SnSi5C6 (space group Cm) | SevenNet-l3i5 (machine-learned potential) | bulk modulus 194 GPa
Sn2GeSi (space group Pmm2) | LDA | bulk modulus 60 GPa
Fe<sub>2</sub>MnNi (space group P2/m, monoclinic) | SevenNet-l3i5 (machine-learned potential) | bulk modulus 301 GPa
Na6SiWO8 (space group P2) | PET-OMat-S (machine-learned potential) | bulk modulus 57 GPa
Al<sub>4</sub>N<sub>3</sub>P (space group P3m1, trigonal) | PBEsol | bulk modulus 151 GPa
ZnCdGaSc3O8 (space group R3m) | PBEsol | bulk modulus 159 GPa
CdO (cadmium(II) oxide) (space group Fm-3m, cubic) | PBE | bulk modulus 127 GPa; vs observed: bulk modulus = 150 GPa (powder, high-pressure X-ray diffraction)
NiHfO3 (space group R-3) | SevenNet-l3i5 (machine-learned potential) | bulk modulus 167 GPa
MgAl<sub>2</sub>O<sub>4</sub> (magnesium aluminum oxide) (space group R3m, rhombohedral) | rigid-ion Morse (force field) | bulk modulus 214 GPa; vs observed: MgAl2O4 (spinel, Fd-3m): bulk modulus = 196 GPa (from single-crystal elastic constants)
HfSnGe2O8 (space group Cmm2) | MACE-MPA-0+D3(BJ) (machine-learned potential) | bulk modulus 195 GPa
AsBiSeTe<sub>2</sub> (space group R3m, rhombohedral) | PBE+D3(BJ) | bulk modulus 42 GPa
CHf<sub>4</sub>N<sub>3</sub> (space group Pm-3m, cubic) | PET-OMat-S (machine-learned potential) | bulk modulus 253 GPa
cubic perovskite strontium hafnate, at a pressure of 12 GPa | PBE | bulk modulus 212 GPa
rock-salt InN (space group Fm-3m), on the lattice of ScN | PBE | bulk modulus 282 GPa; vs observed: unstrained InN (Fm-3m): bulk modulus = 170 GPa
BrSbZn<sub>2</sub> (space group R3m, rhombohedral) | LDA | bulk modulus 41 GPa
BaZrS3 (space group Pnma), on the lattice of BaZrSe3 | PBEsol | bulk modulus 29 GPa
AlLi<sub>2</sub>Zn (space group Fm-3m, cubic) | PET-MAD-S 1.6 (machine-learned potential) | bulk modulus 39 GPa
4H-germanium carbide, initial space group P63mc, form 2 | PET-MAD-S 1.6+D3(BJ) (machine-learned potential) | bulk modulus 184 GPa
CdTe<sub>3</sub>Zn<sub>2</sub> (space group C222<sub>1</sub>, orthorhombic) | PET-OMAD-S+D3(BJ) (machine-learned potential) | bulk modulus 51 GPa
rock salt titanium monocarbide (space group Fm-3m, cubic), keeping the TiN lattice | PET-MAD-S 1.6 (machine-learned potential) | bulk modulus 317 GPa; vs observed: unstrained TiC (Fm-3m): bulk modulus = 240 GPa
Fe2PtCo (space group Pmmm) | MACE-MPA-0 (machine-learned potential) | bulk modulus 191 GPa
B1 mercuric telluride, relaxed from P3121 | PBEsol (remark: doubtful: the cell's symmetry or starting geometry may have kept it from a lower structure) | bulk modulus 60 GPa; vs observed: HgTe (zincblende, F-43m): bulk modulus = 42.3 GPa
TiSiO<sub>4</sub> (titanium orthosilicate) (space group Pmc2<sub>1</sub>, orthorhombic) | PBEsol | bulk modulus 15 GPa
AsBiCa<sub>4</sub>O (space group I4mm, tetragonal) | MACE-MPA-0 (machine-learned potential) | bulk modulus 45 GPa
Co<sub>2</sub>FePt (space group Pmm2, orthorhombic) | EAM (force field) | bulk modulus 203 GPa
Pb<sub>2</sub>Pt (space group P-3m1, trigonal) | PBE+D3(BJ) | bulk modulus 51 GPa
Ta6CN5 (space group P2/m) | PET-MAD-S 1.6 (machine-learned potential) | bulk modulus 260 GPa
Al<sub>2</sub>NiRu (space group P4/mmm, tetragonal) | PBE | bulk modulus 178 GPa
Ge4SSe2Te (space group Pm) | LDA | bulk modulus 38 GPa
Co<sub>2</sub>IrNi (space group Pmm2, orthorhombic) | PET-OMat-S (machine-learned potential) | bulk modulus 188 GPa
MoN<sub>2</sub>Ti (space group P-6, hexagonal) | PET-OMat-S (machine-learned potential) | bulk modulus 276 GPa
Bi2FeGaO6 (space group R3) | MACE-MPA-0 (machine-learned potential) | bulk modulus 97 GPa